{"formula": "BCl", "sg": "P42/nmc", "case": "at 0.5 GPa", "xc": "HSE06+D3", "remark": "without LO-TO splitting", "highest optical phonon frequency at Γ [1/cm]": 1395, "lab value": "BCl (P42/nmc) at ambient pressure: highest zone-centre phonon 1302 cm⁻¹ (Raman and infrared spectroscopy)"}
{"formula": "Al2GaN3", "sg": "P-3m1", "case": "at 4 GPa", "xc": "r2SCAN", "remark": "without LO-TO splitting", "highest optical phonon frequency at Γ [1/cm]": 807}
{"formula": "Rh2ZnMg", "sg": "P4/mmm", "xc": "AM05", "remark": "without LO-TO splitting", "highest optical phonon frequency at Γ [1/cm]": 314}
{"formula": "GeIrTi", "sg": "P-6m2", "case": "+0.75% uniaxial strain along [0001]", "xc": "r2SCAN", "remark": "without LO-TO splitting", "highest optical phonon frequency at Γ [1/cm]": 261}
{"formula": "Ga6AsP2Sb3", "sg": "C2/m", "xc": "PBEsol", "remark": "without LO-TO splitting", "highest optical phonon frequency at Γ [1/cm]": 265}
{"formula": "ordered PbGe0.5Sn0.5", "sg": "P3m1", "xc": "PET-OMAD-S (machine-learned potential)", "remark": "without LO-TO splitting", "highest optical phonon frequency at Γ [1/cm]": 173}
{"formula": "BaBiCaGe", "sg": "Pmmm", "xc": "PBEsol", "remark": "without LO-TO splitting", "highest optical phonon frequency at Γ [1/cm]": 160}
{"formula": "CGe3Si4", "sg": "P-4m2", "xc": "rev-vdW-DF2", "remark": "without LO-TO splitting", "highest optical phonon frequency at Γ [1/cm]": 577}
{"formula": "HfGeO4", "sg": "I41/amd", "xc": "PBEsol", "remark": "without LO-TO splitting", "highest optical phonon frequency at Γ [1/cm]": 897}
{"formula": "LuNbO4", "sg": "Cmcm", "xc": "PBEsol", "remark": "without LO-TO splitting", "highest optical phonon frequency at Γ [1/cm]": 885}
{"formula": "Al2In3N3Sb2", "sg": "R3m", "xc": "PET-OMat-S (machine-learned potential)", "remark": "without LO-TO splitting", "highest optical phonon frequency at Γ [1/cm]": 784}
{"formula": "InOSc3", "sg": "Pm-3m", "xc": "PET-OMat-S (machine-learned potential)", "remark": "without LO-TO splitting", "highest optical phonon frequency at Γ [1/cm]": 435}
{"formula": "TiNiPd2", "sg": "P4/mmm", "case": "at 3 GPa", "xc": "PBEsol", "remark": "without LO-TO splitting", "highest optical phonon frequency at Γ [1/cm]": 242}
{"formula": "MgO3Sn", "sg": "P21/m", "case": "+3% biaxial strain in the (001) plane, other dimensions held", "xc": "rVV10", "remark": "without LO-TO splitting", "highest optical phonon frequency at Γ [1/cm]": 673}
{"formula": "GaSnTi4", "sg": "P-6m2", "case": "-4.5% biaxial strain in the (11-20) plane", "xc": "HSE12s", "remark": "without LO-TO splitting", "highest optical phonon frequency at Γ [1/cm]": 377}
{"formula": "Fe5Pt", "sg": "Cmmm", "xc": "PBEsol", "remark": "without LO-TO splitting", "highest optical phonon frequency at Γ [1/cm]": 303}